Crystal  Space group  Case  Method  Remark  Result  measured
Ca3Sn2O7  I4/mmm  -  r²SCAN+rVV10  -  electron effective mass m* 0.35 m_0  -
cubic Ir7Cu  Fm-3m  -  PBEsol  -  volume 13.8 A^3/atom  -
orthorhombic Al3NiCo  Imm2  +0.5% biaxial strain parallel to (100)  r2SCAN  -  volume 13.0 A^3/atom  -
rhombohedral HfSHCl  R3m  -  PET-OMAD-S (machine-learned potential)  doubtful: it includes the strain energy of another functional's geometry  ΔE_f -1.38 eV atom⁻¹  -
Cs2SrSnGeS4  Cm  -  SevenNet-0 (machine-learned potential)  without LO-TO splitting  highest-frequency Γ mode without LO–TO splitting 290 cm-1  -
cubic TlLa3  Pm-3m  -  LDA  -  volume 29.6 A^3/atom  volume 32.39 Å³/atom (diffraction)
Hf4NbGa3  I4/mmm  on the lattice of Ti4NbGa3  SG4  -  electronic density of states near the Fermi level (within about 0.2 eV) 0.288 states/eV per atom  -
trigonal SnHf2S5Se  P3m1  -  PET-OMAD-S+D3(BJ) (machine-learned potential)  -  volume 20.9 A^3/atom  -
Heusler AlPt2Sc  -  -  LDA  -  theoretical energy gap 0.00 eV  -
orthorhombic Sc4AsTeSeS  Imma  Imma ordered phase, 100% dissimilar pairs  BEEF-vdW  -  volume 21.2 A^3/atom  -
Mg2Al2MnS6  C2/m  -  PBEsol+SOC  -  electron effective mass m* 0.69 m_0  -
triclinic MnCu2AgSe4  P1  -  MACE-MPA-0 (machine-learned potential)  -  ΔE_f -0.22 eV atom⁻¹  -
tetragonal AlLiMg2Te4  I-42m  -  SevenNet-0 (machine-learned potential)  -  lowest ω_opt(Γ) (< 0 if imaginary) 54.99 cm-1  -
Ag8Al3Ga3  Pm  Pm order with 42% unlike pairs  PET-OMat-S (machine-learned potential)  -  volume 17.4 A^3/atom  -
Ca3SiO  Pnma  +1% biaxial strain in the (010) plane  r2SCAN  -  strain energy E_s 1.746 meV atom⁻¹; average in-plane stress (tensile positive) 1.452 GPa  -
CdZn4O5  I4/mmm  -  MACE-MPA-0 (machine-learned potential)  -  G_H 53.44 GPa; Hill-averaged Young's modulus 143.8 GPa; single-crystal elastic constant C11 224.5 GPa; single-crystal elastic constant C12 98.82 GPa; single-crystal elastic constant C13 131.5 GPa; single-crystal elastic constant C33 228.5 GPa  -
Sc5AgS8  F-43m  -1% biaxial strain in the (111) plane  PBEsol  -  volume 21.2 A^3/atom  -
chalcopyrite lithium indium sulfide  -  -  OFR2  -  electron effective mass m* 0.31 m_0  -
orthorhombic Co5Ta3  Cmmm  pressurized to 8 GPa  r2SCAN  -  electronic density of states near the Fermi level (within about 0.2 eV) 0.831 states/eV per atom  -
MoAs2  Cmc21  -2% biaxial strain in the (001) plane  HSE06  -  electronic density of states near the Fermi level (within about 0.2 eV) 0.086 states/eV per atom  -
monoclinic SrGe3Te4  Pm  -  rVV10  -  ΔE_f -0.48 eV atom⁻¹  -
Mn3Ag5  P2/m  -  r2SCAN  -  volume 16.8 A^3/atom  -
monoclinic AlGa3N3As  Pm  -  r2SCAN  -  volume 13.5 A^3/atom  -
trigonal NiMo4Ru  P3m1  -  BEEF-vdW  -  electronic density of states near the Fermi level (within about 0.2 eV) 0.971 states/eV per atom  -
orthorhombic ZnMg3STeSe2  Amm2  -  r2SCAN  without LO-TO splitting  highest-frequency Γ mode without LO–TO splitting 327 cm-1  -
tetragonal IrLa2O5  I4/m  -  SOGGA  -  theoretical energy gap 0.00 eV  -
monoclinic MnSr2O3  C2/c  -2% biaxial strain parallel to (001)  rigid-ion Morse (force field)  not the ground state  volume 15.7 A^3/atom  -
Hf3Fe4Al  R-3m  -  LDA  -  electronic density of states near the Fermi level (within about 0.2 eV) 0.966 states/eV per atom  -
orthorhombic PdPtSi2  Pmc2_1  -  LDA  doubtful: it includes the strain energy of another functional's geometry  ΔE_f -0.66 eV atom⁻¹  -
monoclinic TiZrSSe3  Pm  ε_[001] = +1.5%, uniaxial  r²SCAN+rVV10  -  distance from sulfur to the furthest atom in its first coordination sphere 2.556 Å; mean transverse strain ε_trans -0.303 %  -
orthorhombic SnZr2SiO8  Imm2  -  AM05  -  theoretical energy gap 2.46 eV  -
Fe3SnSe2  P63/mmc  -  rVV10  -  lowest ω_opt(Γ) (< 0 if imaginary) 20.84 cm-1  -